Simulation summary

tetragonal Li6NBr3 [I4/m, tetragonal], relaxed from I4/m; SevenNet-l3i5+D3(BJ) (machine-learned potential); cell volume per atom: 17 A^3/atom [lab value: Li6NBr3 (Fm-3m): volume = 17.59 Å³/atom (diffraction)]
cubic KBaZrNbO6 [F-43m, cubic], biaxial ε_∥ = -0.8%, (001) plane; SevenNet-0 (machine-learned potential); cell volume per atom: 14 A^3/atom
MgHg5S3Se3 [P3m1]; r2SCAN; cell volume per atom: 27 A^3/atom
rhombohedral GaAlO3 [R3c, rhombohedral]; PBEsol; cell volume per atom: 9 A^3/atom
tetragonal LaPd2Ge2 [I4/mmm, tetragonal], +1% uniaxial deformation along [100]; PBE; cell volume per atom: 20 A^3/atom
In4N3As [Amm2], +2% biaxial strain in the (010) plane; LDA; cell volume per atom: 18 A^3/atom
orthorhombic ordered In0.5Al0.25Ga0.25P0.75As0.25 [Pmm2, orthorhombic], under 3 GPa; r2SCAN; cell volume per atom: 23 A^3/atom
orthorhombic In3PAs2 [C222, orthorhombic]; rev-vdW-DF2; cell volume per atom: 29 A^3/atom
orthorhombic ordered Si0.5Sn0.5 [Imm2, orthorhombic]; GFN1-xTB (tight binding); cell volume per atom: 27 A^3/atom
trigonal Sc3C2F [P-3m1, trigonal], P-3m1-ordered, unlike-pair fraction 33%; r2SCAN; cell volume per atom: 13 A^3/atom
monoclinic Gd4Pd4Ge3 [C2/c, monoclinic]; PBE+U; cell volume per atom: 21 A^3/atom
trigonal Ga2AlP3 [P3m1, trigonal], biaxial ε_∥ = +2%, (0001) plane; GFN1-xTB (tight binding); cell volume per atom: 23 A^3/atom
monoclinic Co2SbAsS2 [P2_1, monoclinic], biaxial ε_∥ = -0.8%, (001) plane; PET-MAD-S 1.6 (machine-learned potential); cell volume per atom: 15 A^3/atom
monoclinic GeC2O6 [C2, monoclinic]; PBE; cell volume per atom: 9 A^3/atom
elemental silver (Ag); GFN1-xTB (tight binding); cell volume per atom: 19 A^3/atom [lab value: volume = 17.05 Å³/atom (293 K, diffraction)]
trigonal CoCuSn2 [P-3m1, trigonal]; PBE; cell volume per atom: 19 A^3/atom
HfZr3O8 [C222]; PBEsol; cell volume per atom: 14 A^3/atom
tetragonal Fe2Pt3Ni3 [P4mm, tetragonal]; PBEsol; cell volume per atom: 13 A^3/atom
Al2PAs [R3m], +1.5% biaxial strain in the (11-20) plane; GFN1-xTB (tight binding); cell volume per atom: 22 A^3/atom
Ba3HfTi2O9 [Pmm2], +1.2% biaxial strain in the (100) plane; PBE; cell volume per atom: 14 A^3/atom
pyrite-type CdSe2 [Pa-3, cubic]; PBEsol; cell volume per atom: 24 A^3/atom
monoclinic ordered NbW0.5Mo0.5 [P2/m, monoclinic], biaxial ε_∥ = -3.6%, (100) plane; LDA; cell volume per atom: 16 A^3/atom
orthorhombic MnFe2Pd2Ni7 [Pmm2, orthorhombic], +1.6% uniaxial deformation along [010]; SevenNet-l3i5 (machine-learned potential); cell volume per atom: 12 A^3/atom
RuSi [F-43m]; PET-OMat-S (machine-learned potential); cell volume per atom: 19 A^3/atom
monoclinic Ti2NiAl5 [P2, monoclinic], under 8 GPa; LDA; cell volume per atom: 14 A^3/atom
lithium niobate-type TiFeO3, biaxial ε_∥ = +0.5%, (0001) plane; PBE; cell volume per atom: 10 A^3/atom [lab value: unstrained TiFeO3 (R-3): volume = 10.53 Å³/atom (diffraction)]
triclinic ordered Hf0.75Zr0.25O2 [P1, triclinic], biaxial ε_∥ = +1.5%, (001) plane; MACE-MPA-0 (machine-learned potential); cell volume per atom: 12 A^3/atom
rhombohedral Ti3Hf2C2N3 [R3m, rhombohedral], biaxial ε_∥ = -2.4%, (0001) plane; r2SCAN; cell volume per atom: 10 A^3/atom
orthorhombic ordered SnS0.25Se0.5Te0.25 [Pmm2, orthorhombic]; PBEsol; cell volume per atom: 27 A^3/atom
gamma-TiH [P42/mmc]; PBEsol; cell volume per atom: 10 A^3/atom
V6FeAu [Pm-3]; SevenNet-l3i5 (machine-learned potential); cell volume per atom: 14 A^3/atom
monoclinic TiNbN2 [C2/m, monoclinic], +1.5% uniaxial deformation along [010]; AM05; cell volume per atom: 10 A^3/atom